aluminum nitride AlN by DFT (LDA) => mean atomic volume 10.1 A^3/atom; vs observed: volume 10.43 Å³/atom (diffraction)
LaAg intermetallic [Pm-3m] by DFT-PBEsol => mean atomic volume 26.4 A^3/atom; vs observed: volume 26.58 Å³/atom (diffraction)
titanium tungsten carbide TiWC [P3m1] by DFT-PBEsol => mean atomic volume 12.3 A^3/atom
hafnium zirconium carbide Hf$_2$ZrC$_3$ [I4/mmm] by DFT (LDA) => mean atomic volume 12.2 A^3/atom
Zr$_2$NbCN$_2$ [P-3m1] by SevenNet-0 (machine-learned potential) => mean atomic volume 12.2 A^3/atom
niningerite (MgS) by LAK => mean atomic volume 17.6 A^3/atom; vs observed: volume 17.61 Å³/atom (diffraction)
WMoCSi [P3m1] by AM05 => mean atomic volume 12.3 A^3/atom
bcc Na, 8 GPa by DFT (LDA) => mean atomic volume 22.1 A^3/atom; vs observed: Na (Im-3m) at ambient pressure: volume 39.49 Å³/atom (293 K, diffraction)
C54 TiSi$_2$ [Fddd], under uniaxial strain of +1.5% in the [010] direction by DFT-PBEsol => mean atomic volume 14.0 A^3/atom; vs observed: unstrained TiSi2 (Fddd): volume 14.14 Å³/atom (diffraction)
ScB$_2$C$_2$ [P4/mbm] by DFT (LDA) => mean atomic volume 8.6 A^3/atom
CsCl-type MgY, under uniaxial strain of +2.4% in the [110] direction by CHGNet 0.3.0 (machine-learned potential) => mean atomic volume 27.6 A^3/atom; vs observed: unstrained MgY (Pm-3m): volume 27.65 Å³/atom (diffraction)
antifluorite Na$_2$Se by DFT-PBE => mean atomic volume 26.9 A^3/atom; vs observed: volume 26.31 Å³/atom (diffraction)